Simulation summary

Li2PbGeS4 (space group I-42m, No. 121), +1.2% uniaxial strain along [001] / DFT-r2SCAN / calculated band gap: 2.61 eV [experiment: unstrained Li2PbGeS4 (tetragonal, I-42m): band gap 2.41 eV]
LiAg4Cl5 (space group I4/m, No. 87) / DFT-HSE06 / calculated band gap: 2.69 eV
ordered Sn0.75Ge0.25O2 (space group P-4m2, No. 115), at 2.5 GPa / HSE12s / calculated band gap: 3.65 eV
baddeleyite-type TiO2, +1.5% biaxial strain in the (001) plane / B3PW91 / calculated band gap: 4.02 eV [experiment: unstrained TiO2 (phase not stated): band gap 3.2 eV]
AlB2PAs2 (space group Imm2, No. 44), at 15 GPa / SCAN / calculated band gap: 0.62 eV
Ba2CoAuN (space group P4/mmm, No. 123), at 4.5 GPa / rev-vdW-DF2 / calculated band gap: 0.00 eV
B2 MnPd (space group Pm-3m), +2% biaxial strain in the (110) plane, other dimensions held / mBEEF (remark: not the ground state) / calculated band gap: 0.00 eV [experiment: unstrained MnPd (P4/mmm): band gap 0 eV (metallic, no gap)]
ordered Ga0.4Al0.6N (space group R3m, No. 160), at 2 GPa / revPBE0 / calculated band gap: 5.04 eV [experiment: Ga0.4Al0.6N (alloy, P63mc): band gap 5.0 eV (film, 10 K, band-edge photoluminescence peak)]
LiSr2PO (space group P4/mmm, No. 123), on the lattice of LiSr2AsO / SG4 (remark: doubtful: the gap is so narrow that the bands may be crossed or inverted) / calculated band gap: 0.03 eV
Ba4CuAu3 (space group P-6m2, No. 187) / DFT-HSE06 / calculated band gap: 0.00 eV
TiSiO4 (space group I-4m2, No. 119), on the lattice of TiGeO4 / DD-RSH-CAM / calculated band gap: 4.92 eV
Rb5CuO2Te (space group P4/mmm) / WC / calculated band gap: 0.86 eV
SnWS4 (space group R3m) / HSE06+D3(BJ) / calculated band gap: 0.52 eV
AgIrS2 (space group R-3m) / optB88-vdW / calculated band gap: 0.75 eV
ordered Cs0.4Li0.6I (space group C2/m, No. 12), at 8 GPa / N12-SX / calculated band gap: 4.19 eV
GaAl3AsP3 (space group P3m1, No. 156) / HISS+SOC / calculated band gap: 2.22 eV